DFT results

* GeS₂, freestanding sheet, -1.5% uniaxial strain in its plane, at right angles to a shortest lattice vector: HSE06@PBE theoretical band gap 2.54 eV
* Hf3ZrO8 (space group P-1): PW91 (remark: doubtful: it includes the strain energy of another functional's geometry) energy relative to the I-42m order -0.195 meV/atom
* ErTlSeTe (space group R3m): HSEsol largest spin moment on one atom 2.632 μB
* NbNi2Zn (space group P4/mmm): PET-OMat-S (machine-learned potential) shear modulus (Hill average) 70.74 GPa, Young's modulus (Hill average) 185.9 GPa, elastic constant C11 253.7 GPa, elastic constant C12 119.2 GPa, elastic constant C13 137.8 GPa, elastic constant C33 203.9 GPa
* Ba₄CrW₂O₁₂ (space group R3̄m): PBE+U net magnetic moment 0.10 μB/atom
* RuRh (space group Pm-3m): LDA density of states at the Fermi level 2.500 states/eV per atom, mean Fermi velocity 2.529 10⁵ m/s, largest spin moment on one atom 0.000 μB
* Y3Mn2Sn2 (space group Pbcm): GGA-PBE formation energy -0.33 eV/atom
* Ta₂V₃Mo₃ (space group Pmm2): GGA-PBE volume 15.5 Å³/atom
* FeNi₃S₈ (space group R3̄): MACE-MPA-0 (machine-learned potential) lowest optical phonon at the zone centre (negative if imaginary) 129.0 cm⁻¹
* CdZnF4 (space group Cmmm): LDA lattice constant a 6.857 Å, lattice constant b 6.889 Å, lattice constant c 3.261 Å, density 5.472 g/cm³, mean distance to the nearest neighbour 2.031 Å
* hcp Rb: GGA-PBE volume 91.4 Å³/atom; vs measured: Rb (Im-3m): volume 88.14 Å³/atom (77 K, diffraction)
* BaPt₅ (space group P6/mmm), +0.5% biaxial strain in the (11-20) plane: GGA-PBEsol strain normal to the (11-20) plane -0.515 %